{"compound": "magnesium lutetium oxide (MgLu2O4)", "space_group": "Cmce", "method": "AM05", "remark": "doubtful", "mh* (harmonic average over directions) [m_e]": 2.034}
{"compound": "SiPdGe", "space_group": "Pnma", "method": "r²SCAN", "ρ [g/cm^3]": 6.773, "average nearest-neighbor distance [Å]": 2.452, "a-axis lattice constant [Å]": 7.993, "cell parameter along the b axis [Å]": 3.931, "cell length c [Å]": 6.466, "average Pd-site bond length (9 nearest neighbors) [Å]": 2.699}
{"compound": "MnP-type palladium monogermanide", "method": "vdW-DF", "density of electronic states g(E) within roughly 0.2 eV on either side of the Fermi level [states/eV per atom]": 0.254}
{"compound": "perovskite-type Mn4C", "method": "r²SCAN", "magnetization M [μB/atom]": 2.46}
{"compound": "Lu-Cu compound LuCu4", "space_group": "I4/m", "system": "lattice fixed to that of LuAg4", "method": "HSE03", "theoretical electronic band gap [eV]": 0.00}
{"compound": "sodium gold sulfide (Na3AuS2)", "space_group": "R32", "system": "lattice fixed to that of Ag3AuS2", "method": "GGA-PBEsol", "average nearest-neighbor distance [Å]": 2.367, "average Na-site bond length (2 nearest neighbors) [Å]": 2.480}
{"compound": "Mo-Ag compound MoAg2", "space_group": "Immm", "method": "GGA-PBEsol", "incompressibility [GPa]": 166}
{"compound": "ordered MgSn0.5Si0.5N2", "space_group": "I-42m", "method": "r²SCAN", "theoretical min. direct gap [eV]": 2.375}
{"compound": "PbBi3Fe3TiO12", "space_group": "R3", "method": "MACE-MPA-0 (machine-learned potential)", "remark": "without LO-TO splitting", "highest optical phonon frequency at Γ [cm-1]": 688}
{"compound": "tantalum titanium carbide (Ta3TiC4)", "space_group": "Pm-3m", "method": "GGA-PBEsol", "ΔEf [eV per atom]": -0.79}
{"compound": "C16H28CuN2O2", "space_group": "C2/c", "system": "ε_biax = -2.25% in the (100) plane, all other strains zero", "method": "r2SCAN+D4", "magnetization M [μB/atom]": 0.02}
{"compound": "Mn-Rh-Co-Al compound MnRhCoAl", "space_group": "P-43m", "method": "DFT-LDA", "atomic volume [A^3/atom]": 12.0}
{"compound": "Mn-Pd compound Mn3Pd5", "space_group": "P2/m", "method": "GGA-PBEsol", "atomic volume [A^3/atom]": 14.1}
{"compound": "Pb4CdS4Te", "space_group": "I4/m", "method": "revTPSS", "remark": "doubtful: it includes the strain energy of another functional's geometry", "ΔEf [eV per atom]": -0.48}
{"compound": "Sc-Pd-In compound ScPd5In2", "space_group": "I4/mmm", "method": "PET-OMat-S (machine-learned potential)", "elastic constant C44 [GPa]": 68.71, "Poisson's ratio νH in the Hill approximation": 0.340, "polycrystalline longitudinal elastic wave velocity vl [km/s]": 4.365, "isotropic aggregate VS [km/s]": 2.148, "Debye temperature from elastic wave velocities [K]": 278.9}
{"compound": "Ag3Ge", "space_group": "Pmmn", "method": "vdW-DF", "remark": "doubtful: it includes the strain energy of another functional's geometry", "ΔEf [eV per atom]": 0.17}
{"compound": "V3WCN2", "space_group": "Imm2", "system": "-2.4% isotropic strain within the (010) plane", "method": "GGA-PBEsol", "theoretical electronic band gap [eV]": 0.00}
{"compound": "ordered Ba0.25Sr0.5Ca0.25S", "space_group": "Cmmm", "system": "-3% isotropic strain within the (001) plane", "method": "PBEsol+D3", "atomic volume [A^3/atom]": 25.4}
{"compound": "C10H14O4Pt", "space_group": "P-1", "system": "at 4 GPa", "method": "rVV10", "atomic volume [A^3/atom]": 7.8, "expt.": "C10H14O4Pt (P-1) at ambient pressure: volume 9.54 Å³/atom (200 K, diffraction)"}
{"compound": "Nb2RuAl3", "space_group": "P63/mmc", "method": "HISS", "elastic constant C33 [GPa]": 323.3, "elastic constant C44 [GPa]": 128.4, "Poisson's ratio νH in the Hill approximation": 0.270, "polycrystalline longitudinal elastic wave velocity vl [km/s]": 7.028, "isotropic aggregate VS [km/s]": 3.945, "Debye temperature from elastic wave velocities [K]": 528.0}
{"compound": "InGa7Te3Se5", "space_group": "P3m1", "system": "+3% biaxial strain in the (0001) plane", "method": "HSE06+D3", "atomic volume [A^3/atom]": 28.9}
{"compound": "Ba-Ir-Ga compound BaIr2Ga5", "space_group": "Immm", "system": "+3% [001]/[100] shear strain", "method": "PET-OMAD-S (machine-learned potential)", "energy relative to the unstrained structure [meV atom⁻¹]": 1.378, "shear component of the stress tensor [GPa]": 0.739}
{"compound": "C5N4", "space_group": "R3c", "method": "HSE12", "energy at which optical absorption first reaches 10 per micrometre [eV]": 8.396, "589 nm reflectivity [%]": 5.964, "real part of the complex refractive index at 589 nm": 1.646, "extinction coefficient κ (λ = 589 nm)": 0.000, "real part of the complex refractive index at 193 nm": 1.880, "extinction coefficient κ (λ = 193 nm)": 0.000}
{"compound": "tantalum niobium molybdenum sulfide (TaNb2MoS8)", "space_group": "P-6m2", "method": "MS1", "theoretical electronic band gap [eV]": 0.00}